Calculated properties

revPBE0 predicts that tetragonal GeO₂ has a calculated E_gap of 4.5 eV. When it is measured, the band gap is 4.68 eV (rutile, 10 K, optical absorption).
PBEsol gives TaNbWMo (No. 99) a ρ × λ (directional average) of 7.046 10⁻¹⁶ Ω m², a basal-plane resistivity scaling figure of merit (ρ0λ) of 6.913 10⁻¹⁶ Ω m², a ρλ along the c-axis of 7.330 10⁻¹⁶ Ω m², a Poisson's ratio νH in the Hill approximation of 0.344, an isotropic aggregate VP of 5.085 km s⁻¹ and a polycrystalline transverse sound velocity of 2.476 km s⁻¹.
HSE12s gives InAl₆N₇ (No. 160) (+1% [0001] uniaxial strain, lateral dimensions fixed) a calculated minimum vertical band gap of 2.532 eV.
r2SCAN predicts that HfPdCuIn (F-43m) (+3% biaxial strain in the (110) plane) has a lowest Γ-point phonon frequency excluding acoustic modes (imaginary reported as negative) of 81.25 cm-1.
PBEsol+D3 gives CsSiO₆I (No. 149) a CBM effective mass of 0.64 m₀.
rMS-RPBEl gives ordered InAs₀.₅Sb₀.₅ (No. 129) a formation energy from the elements of 0.0 eV atom⁻¹.
PBEsol gives CuNi₄Zn₅ (No. 123) a single-crystal elastic constant C33 of 188.3 GPa, a single-crystal elastic constant C44 of 116.0 GPa, a Poisson's ratio νH in the Hill approximation of 0.323, an isotropic aggregate VP of 5.313 km s⁻¹, a polycrystalline transverse sound velocity of 2.714 km s⁻¹ and an elastic Debye temperature θD of 399.5 K.
AM05 predicts that HfNb₅C₃N₃ (No. 156) has a DOS within ~0.4 eV of EF of 0.339 states/eV per atom.